crystal, space group, system, theory, remark, result, experiment
ZrHfBa2O6, P4/mmm, -, PBEsol, -, Hill shear modulus 103.4 GPa; Hill-averaged Young's modulus 257.6 GPa; C11 339.1 GPa; C12 83.59 GPa; C13 83.48 GPa, -
W4V, Fmmm, -, PET-OMAD-S (machine-learned potential), -, Hill shear modulus 107.4 GPa; Hill-averaged Young's modulus 284.5 GPa, -
Ga4N3P, P-43m, using the Al4N3P cell parameters, PET-OMAD-S (machine-learned potential), -, Hill shear modulus 77.51 GPa; Hill-averaged Young's modulus 203.3 GPa; C11 247.8 GPa; C12 146.1 GPa; C44 102.8 GPa; Poisson's ratio (Hill) 0.312, -
Co11Rh, Pmm2, -, MACE-MPA-0 (machine-learned potential), -, Hill shear modulus 94.17 GPa; Hill-averaged Young's modulus 244.5 GPa; Poisson's ratio (Hill) 0.298; polycrystalline P-wave velocity 5.957 km/s; polycrystalline transverse sound velocity 3.194 km/s; elastic-constant Debye temperature T_D 473.8 K, -
rock-salt PbTe, Fm-3m, -, MS2, -, Hill shear modulus 27.50 GPa; Hill-averaged Young's modulus 68.18 GPa; C11 125.2 GPa; C12 2.89 GPa; C44 15.04 GPa; Poisson's ratio (Hill) 0.240, "shear modulus 22 GPa (cubic, polycrystal, 293 K), Young's modulus 54.1 GPa (300 K, from measured sound speeds, ultrasonic pulse-echo), C11 107.95 GPa (single crystal, 303.2 K), C12 7.7 GPa (300 K), C44 13.4 GPa (at 303 K), Poisson's ratio 0.26"
LaNbInC, P63mc, -, SevenNet-0 (machine-learned potential), -, Hill shear modulus 31.57 GPa; Hill-averaged Young's modulus 83.52 GPa; C11 101.7 GPa; C12 43.96 GPa; C13 73.29 GPa; C33 175.0 GPa, -
WVGe4, Pmc21, -, PET-OMat-S (machine-learned potential), -, Hill shear modulus 95.48 GPa; Hill-averaged Young's modulus 234.6 GPa; Poisson's ratio (Hill) 0.228; polycrystalline P-wave velocity 5.434 km/s; polycrystalline transverse sound velocity 3.224 km/s; elastic-constant Debye temperature T_D 423.4 K, -
YLuO3, P3m1, -, PBEsol, -, Hill shear modulus 50.18 GPa; Hill-averaged Young's modulus 136.2 GPa; C11 272.4 GPa; C12 159.6 GPa; C13 106.1 GPa; C33 192.2 GPa, -
Cr4MoN5, R-3m, -, MACE-MPA-0 (machine-learned potential), -, Hill shear modulus 50.71 GPa; Hill-averaged Young's modulus 137.9 GPa; C11 240.9 GPa; C12 123.8 GPa; C13 136.0 GPa; C33 205.5 GPa, -
Mg4Zn3O7, R-3m, -, rigid-ion Morse (force field), -, Hill shear modulus 105.8 GPa; Hill-averaged Young's modulus 264.8 GPa; C11 321.6 GPa; C12 108.1 GPa; C13 102.2 GPa; C33 327.8 GPa, -
WHfSiC, Pmmm, -, PET-OMAD-S (machine-learned potential), -, Hill shear modulus 85.95 GPa; Hill-averaged Young's modulus 224.7 GPa; Poisson's ratio (Hill) 0.307; polycrystalline P-wave velocity 5.098 km/s; polycrystalline transverse sound velocity 2.689 km/s; elastic-constant Debye temperature T_D 370.9 K, -
AlGaNP, P3m1, -, MACE-MPA-0 (machine-learned potential), -, Hill shear modulus 46.59 GPa; Hill-averaged Young's modulus 120.2 GPa; C11 144.8 GPa; C12 60.82 GPa; C13 63.05 GPa; C33 206.0 GPa, -
CdTe, Fm-3m, using the MnTe cell parameters, PET-OMat-S (machine-learned potential), -, Hill shear modulus 30.04 GPa; Hill-averaged Young's modulus 82.74 GPa; C11 219.4 GPa; C12 58.56 GPa; C44 13.28 GPa; Poisson's ratio (Hill) 0.377, "unstrained CdTe (F-43m): shear modulus 14.2 GPa, Young's modulus 38.4 GPa; unstrained CdTe (zincblende, F-43m): Poisson's ratio 0.41"
TiBaO3, Cmcm, external pressure of 4 GPa, rigid-ion Morse (force field), -, Hill shear modulus 75.55 GPa; Hill-averaged Young's modulus 194.4 GPa; enthalpy relative to the Pm-3m phase 188.3 meV per atom, "TiBaO3 (P4mm) at ambient pressure: Young's modulus 110 GPa; TiBaO3 (tetragonal, P4mm) at ambient pressure: shear modulus 67 GPa (polycrystal, 293 K)"
V2MnCoBi2, R3m, on the lattice of V2MnCoSb2, PBE, -, Hill shear modulus 39.87 GPa; Hill-averaged Young's modulus 111.6 GPa; C11 234.4 GPa; C12 154.8 GPa; C13 165.9 GPa, -
CsEuGa4H4, P2/m, -, PET-OMat-S (machine-learned potential), -, Hill shear modulus 22.01 GPa; Hill-averaged Young's modulus 53.37 GPa, -
FeIrMn2, Fm-3m, -, SevenNet-0 (machine-learned potential), -, Hill shear modulus 42.44 GPa; Hill-averaged Young's modulus 118.8 GPa; C11 222.7 GPa; C12 182.6 GPa; C44 69.84 GPa; Poisson's ratio (Hill) 0.399, -
Mg2Mn6CN, P4/mmm, -, PET-OMat-S (machine-learned potential), -, Hill shear modulus 60.57 GPa; Hill-averaged Young's modulus 150.4 GPa; C11 177.4 GPa; C12 50.50 GPa; C13 57.84 GPa; C33 188.5 GPa, -
orthorhombic BaCl2, -, -, PBE+D3(BJ), -, Hill shear modulus 12.50 GPa; Hill-averaged Young's modulus 33.19 GPa; total energy with respect to the P-62m structure -3.39 meV per atom; Poisson's ratio (Hill) 0.328; polycrystalline P-wave velocity 3.500 km/s, -
Hg5MgS6, Cm, -, PET-OMat-S (machine-learned potential), -, Hill shear modulus 16.68 GPa; Hill-averaged Young's modulus 45.09 GPa, -
NbHfC2, Fd-3m, -, MACE-MPA-0 (machine-learned potential), -, Hill shear modulus 193.3 GPa; Hill-averaged Young's modulus 478.9 GPa; highest Γ-point phonon frequency of the simulation cell 675.5 cm-1; ΔE relative to the P4/mmm configuration -10.61 meV per atom; Poisson's ratio (Hill) 0.238; polycrystalline P-wave velocity 7.393 km/s, -
La3Ge2N3O4, Immm, -, MACE-MPA-0 (machine-learned potential), -, Hill shear modulus 78.68 GPa; Hill-averaged Young's modulus 202.1 GPa; Poisson's ratio (Hill) 0.284; polycrystalline P-wave velocity 6.075 km/s; polycrystalline transverse sound velocity 3.334 km/s; elastic-constant Debye temperature T_D 469.9 K, -
AlGaInSb3, P3m1, -, PBEsol, doubtful, Hill shear modulus 15.22 GPa; Hill-averaged Young's modulus 40.87 GPa; C11 67.16 GPa; C12 45.74 GPa; C13 27.32 GPa; C33 60.55 GPa, -
InGa2As3, I-4m2, -, LDA, doubtful, Hill shear modulus 36.28 GPa; Hill-averaged Young's modulus 91.93 GPa; C11 119.7 GPa; C12 29.11 GPa; C13 48.21 GPa; C33 100.9 GPa, -